Simulation summary

| Crystal | Space group | System | Theory | Remark | Result | expt. |
|---|---|---|---|---|---|---|
| Nb10CrRe | I4/mmm | - | r2SCAN meta-GGA | - | lowest optical phonon frequency at Γ (imaginary shown as negative) 69.45 cm-1 | - |
| Al5N2PAs2 | R3m | - | PET-OMat-S (machine-learned potential) | - | lowest optical phonon frequency at Γ (imaginary shown as negative) 47.07 cm-1 | - |
| Ga4PSb3 | Amm2 | - | PET-OMAD-S (machine-learned potential) | - | cell volume per atom 26.2 Å³/atom | - |
| CsRbHOCl | P1 | +1.5% equibiaxial strain in (001) | HISS | - | cell volume per atom 28.6 Å³/atom | - |
| Ir2CoGa | P4/mmm | - | r2SCAN meta-GGA | not the ground state; doubtful; without LO-TO splitting | highest-frequency Γ mode without LO–TO splitting 249 cm-1 | - |
| Ag2GeSiSe4 | Fmm2 | - | DFT-LDA | - | cell volume per atom 23.2 Å³/atom | - |
| SrSi2 | P63/mmc | - | r2SCAN-L | - | cell volume per atom 23.1 Å³/atom | SrSi2 (P4332): volume 23.26 Å³/atom (diffraction) |
| Mg2ScSn | P4/mmm | - | r2SCAN+SOC | - | calculated electronic band gap 0.00 eV | - |
| MgTaNi2 | Fm-3m | on the lattice of MgTaRu2 | r2SCAN meta-GGA | - | mean nearest-neighbor separation 2.695 Å; average of the 8 shortest interatomic distances from the Ni site 2.695 Å | - |
| Ti2Si | P63/mmc | - | PBEsol+DMFT | - | calculated electronic band gap 0.00 eV | - |
| Ag4Pt2InAl | P-6m2 | - | HSE06 hybrid DFT | - | cell volume per atom 18.4 Å³/atom | - |
| MgCdS2 | P4/mmm | - | DFT (PBEsol) | - | cell volume per atom 18.7 Å³/atom | - |
| PbGe | C2/m | P = 2 GPa | LAK | - | electronic DOS in a window of about ±0.2 eV centered on the Fermi energy 0.100 states/eV per atom | - |
| Li2TlAs | Fm-3m | - | DFT-LDA | - | calculated electronic band gap 0.00 eV | - |
| AcTlSe2 | R-3m | - | DFT (PBEsol) | without LO-TO splitting | highest-frequency Γ mode without LO–TO splitting 138 cm-1 | - |
| AgInS2O8 | C2/m | - | HSE06 hybrid DFT | - | average of the 4 shortest interatomic distances from the S site 1.473 Å | - |